{"compound": "monoclinic Au2Mn", "space_group": "C2/m, #12", "expt.": "Au2Mn (tetragonal, I4/mmm): saturation moment per atom = 1.13 μB (in a saturating field, field-induced ferromagnetic state, fields up to 300 kOe, pulsed-field magnetization)", "method": "r²SCAN+rVV10", "magnetization M [μ_B/atom]": 1.38}
{"compound": "tetragonal ordered Zr0.5Ti0.5CoCuIn", "space_group": "P-4m2, #115", "system": "-0.8% biaxial strain in the (110) plane", "method": "HSE12s+SOC", "density of electronic states g(E) within roughly 0.2 eV on either side of the Fermi level [states/eV per atom]": 0.409, "strain energy Es [meV atom⁻¹]": 1.025, "⟨σ∥⟩ (tension positive) [GPa]": -1.283}
{"compound": "TeSO4", "space_group": "Ima2", "method": "MACE-MPA-0 (machine-learned potential)", "Hill shear modulus [GPa]": 17.74, "Hill-averaged Young's modulus [GPa]": 45.26, "polycrystalline Poisson's ratio ν (Hill average)": 0.276, "polycrystalline P-wave velocity [km s⁻¹]": 3.845, "S-wave velocity of the polycrystalline material [km s⁻¹]": 2.140, "elastic-constant Debye temperature TD [K]": 281.7}
{"compound": "rhombohedral ordered Sc0.5In0.25Al0.25N", "space_group": "R3m, #160", "method": "r2SCAN", "average volume per atom [Å³/atom]": 11.0}
{"compound": "HfZrSnS6", "space_group": "R3", "system": "on the lattice of HfTiSnS6", "method": "r²SCAN+D3(BJ)", "mean nearest-neighbour (NN) spacing [angstrom]": 2.533, "mean distance between the zirconium site and the 6 closest atoms [angstrom]": 2.552}
{"compound": "Mg2PbGePAs3", "space_group": "P1", "method": "r2SCAN", "average volume per atom [Å³/atom]": 26.2}
{"compound": "trigonal CdPb2Se3", "space_group": "P-3m1, #164", "system": "on the lattice of MgPb2Se3", "method": "PBEsol", "remark": "without LO-TO splitting", "highest optical phonon frequency at Γ [cm⁻¹]": 158}
{"compound": "tetragonal CrSn2", "space_group": "I4/mmm, #139", "method": "r2SCAN", "remark": "doubtful: the gap is so narrow that the bands may be crossed or inverted", "calculated band-gap energy [eV]": 0.13}
{"compound": "orthorhombic Al2In2N2PAs", "space_group": "Pmm2, #25", "method": "HISS", "density of electronic states g(E) within roughly 0.4 eV on either side of the Fermi level [states/eV per atom]": 0.058, "highest zone-center phonon frequency of the computed cell [cm⁻¹]": 585.9}
{"compound": "monoclinic Ca2Bi2AlBO8", "space_group": "Cm, #8", "method": "r²SCAN+D3(BJ)", "remark": "doubtful: it includes the strain energy of another functional's geometry", "excess enthalpy over a mechanical mixture of C2/m CaBiBO4 and C2/m CaBiAlO4 [meV atom⁻¹]": 15.17}
{"compound": "triclinic manganese thiochromite", "space_group": "P-1, #2", "expt.": "MnCr2S4 (Fd-3m): saturation moment per atom = 0.1857 μB (powder, 4.2 K, magnetisation)", "method": "vdW-DF2", "magnetization M [μ_B/atom]": 0.00}
{"compound": "cubic LiAgPtSn", "space_group": "F-43m, #216", "system": "on the lattice of LiMgPtSn", "method": "PBEsol", "mean nearest-neighbour (NN) spacing [angstrom]": 2.778, "mean distance between the silver site and the 8 closest atoms [angstrom]": 2.778}
{"compound": "tetragonal SrYSi", "space_group": "P4/nmm, #129", "method": "MACE-MPA-0 (machine-learned potential)", "lowest zone-center optical phonon frequency (negative if imaginary) [cm⁻¹]": 33.24}
{"compound": "monoclinic zinc molybdenum oxide", "space_group": "P21/c, #14", "expt.": "ZnMoO4 (P2/c): highest zone-centre phonon = 878 cm⁻¹ (powder, FT-Raman)", "method": "PET-OMat-S (machine-learned potential)", "remark": "without LO-TO splitting", "highest optical phonon frequency at Γ [cm⁻¹]": 933}
{"compound": "tetragonal TiNb2Mo3", "space_group": "P4/mmm, #123", "method": "HSE06", "calculated band-gap energy [eV]": 0.00}
{"compound": "Ti4ZrC4", "space_group": "I4/m", "method": "HSE06", "average volume per atom [Å³/atom]": 11.8}
{"compound": "monoclinic LuWN3", "space_group": "P21/m, #11", "method": "HSE06", "calculated band-gap energy [eV]": 2.11}
{"compound": "cubic Ti3MgC", "space_group": "Pm-3m, #221", "system": "on the lattice of Ti3AlC", "method": "WC", "density of electronic states g(E) within roughly 0.2 eV on either side of the Fermi level [states/eV per atom]": 0.576}
{"compound": "rhombohedral nickel monotelluride", "space_group": "R-3m, #166", "system": "-1% uniaxial strain along [1-100]", "method": "r²SCAN+D3(BJ)", "lowest zone-center optical phonon frequency (negative if imaginary) [cm⁻¹]": 82.12}
{"compound": "MgYTeSe", "space_group": "Cm", "method": "r2SCAN", "a-axis length [angstrom]": 6.989, "unit cell dimension b [angstrom]": 4.035, "unit-cell parameter c [angstrom]": 7.477, "density [g/cm3]": 5.301, "mean nearest-neighbour (NN) spacing [angstrom]": 2.855, "mean nearest-neighbour (NN) distance of magnesium for a coordination number of 6 [angstrom]": 2.858}
{"compound": "trigonal RuAl3", "space_group": "P-3m1, #164", "method": "M06-SX", "remark": "doubtful", "average band velocity magnitude at EF [10⁵ m/s]": 8.349}
{"compound": "half-Heusler HfIrBi", "space_group": "F-43m", "method": "r²SCAN+rVV10", "average volume per atom [Å³/atom]": 21.8}
{"compound": "tetragonal Fr2WOCl5", "space_group": "I4mm, #107", "system": "+3% biaxial strain in the (001) plane", "method": "SG4", "average volume per atom [Å³/atom]": 32.3}
{"compound": "Pd4S", "space_group": "P-421c", "system": "+2% uniaxial strain along [110]", "method": "SevenNet-l3i5 (machine-learned potential)", "lowest zone-center optical phonon frequency (negative if imaginary) [cm⁻¹]": 39.22}